Simulation summary

Calculations on ScGa$_2$AlN$_4$ in P-42m with PET-OMat-S (machine-learned potential) yield an average volume per atom of 12.2 Å3/atom.

With HISS, we obtain for Au$_2$InAlS$_2$Se$_2$ in P1 an average volume per atom of 24.4 Å3/atom.

With MS2, we obtain for lead telluride in P6$_3$/mmc (under uniaxial strain of -0.8% in the [11-20] direction) an average volume per atom of 33.9 Å3/atom. Experimentally, unstrained PbTe (Fm-3m) has a volume of 33.90 Å³/atom (diffraction).

Calculations on TaZrC2 in P-6 with DFT (PBEsol) yield an average volume per atom of 13.1 Å3/atom.

Calculations on TlAl$_3$P$_4$ in P3m1 with PET-OMat-S (machine-learned potential) yield an average volume per atom of 22.5 Å3/atom.

Calculations on CoGa$_2$ in P4/mmm ((110) biaxial strain, ε = +1%) with rev-vdW-DF2 yield an average volume per atom of 15.0 Å3/atom.

Calculations on SrZn$_2$P$_2$ in P-3m1 (under an applied pressure of 6 GPa) with vdW-DF-C09 yield an average volume per atom of 18.8 Å3/atom.

Calculations on B$_3$P$_2$Sb in P-4m2 with r2SCAN meta-GGA yield an average volume per atom of 13.6 Å3/atom.

Calculations on Cd2CuInSe4 in Cm with rev-vdW-DF2 yield an average volume per atom of 27.6 Å3/atom.

Calculations on Hf$_2$Pd$_3$Ag in P4mm (under uniaxial strain of -0.5% in the [001] direction) with BEEF-vdW yield an average volume per atom of 17.8 Å3/atom.

Calculations on 3R-YCuO$_2$ with SCAN+rVV10 yield an average volume per atom of 15.2 Å3/atom.

With EAM (force field), we obtain for MoNiAl in P-6m2 an average volume per atom of 15.2 Å3/atom.

Calculations on In$_2$B$_3$AsBi$_4$ in R3m with r2SCAN meta-GGA yield an average volume per atom of 24.8 Å3/atom.

Calculations on AgInGeSe$_4$ in I-4 (under uniaxial strain of +1.5% in the [001] direction) with AM05 yield an average volume per atom of 26.3 Å3/atom.

Calculations on LiAgZnGeTe$_4$ in I-4 with r2SCAN meta-GGA yield an average volume per atom of 30.0 Å3/atom.

With optB88-vdW, we obtain for Ag$_2$SnGeTe$_4$ in Fmm2 an average volume per atom of 33.8 Å3/atom.

Calculations on InAl$_3$Sb$_2$As$_2$ in Cm ((010) biaxial strain, ε = -1.6%) with DFT (PBEsol) yield an average volume per atom of 26.6 Å3/atom.

Calculations on Sn$_3$Ge$_2$Pb in I-4m2 with r2SCAN meta-GGA yield an average volume per atom of 31.9 Å3/atom.

Calculations on Tl$_2$AgRhH$_6$ in P-3m1 with HSE06 hybrid DFT yield an average volume per atom of 14.7 Å3/atom.

Calculations on VRh2Ni in P4/mmm with GAM yield an average volume per atom of 13.1 Å3/atom.

With SCAN+rVV10, we obtain for MgZn$_2$O$_3$ in P3m1 an average volume per atom of 11.7 Å3/atom.

With DFT (PBEsol), we obtain for Hf$_2$PdSi$_2$ in Immm (under an applied pressure of 3 GPa) an average volume per atom of 16.0 Å3/atom.

Calculations on MnPd$_2$Pb in Fm-3m with DFT-LDA yield an average volume per atom of 16.3 Å3/atom.

With r2SCAN+SOC, we obtain for W2CuRh in Pmm2 an average volume per atom of 14.2 Å3/atom.

With r2SCAN meta-GGA, we obtain for Nb$_2$Ru in P-3m1 (under an applied pressure of 6 GPa) an average volume per atom of 16.0 Å3/atom.

With HSE06+D3(BJ), we obtain for ordered GeS$_{1.5}$Te$_{0.5}$ in Pm an average volume per atom of 20.8 Å3/atom.

Calculations on LuTa2Ge2 in I4/mmm with DFT (PBEsol) yield an average volume per atom of 18.6 Å3/atom.

With AM05, we obtain for ordered Ba$_{0.5}$Sr$_{0.5}$Si$_2$ in F-43m an average volume per atom of 22.6 Å3/atom.

With HISS, we obtain for Ni3SnN in Pm-3m (-1.5% biaxial strain in the (111) plane) an average volume per atom of 11.3 Å3/atom.

With r2SCAN+rVV10, we obtain for ScSnSbTe4 in R3m (-2% uniaxial strain along [0001]) an average volume per atom of 31.1 Å3/atom.

Calculations on LaZnGa in P63/mmc with PET-OMat-S (machine-learned potential) yield an average volume per atom of 23.5 Å3/atom.

Calculations on K$_2$Pd$_3$Te$_4$ in Fmmm with r2SCAN meta-GGA yield an average volume per atom of 30.5 Å3/atom.